Computed values

Experiment gives SiC (F-43m) at ambient pressure a volume of 10.35 Å³/atom (diffraction). DFT (PBE) gives β-SiC (P = 7.5 GPa) an atomic volume of 10.2 Å^3/atom.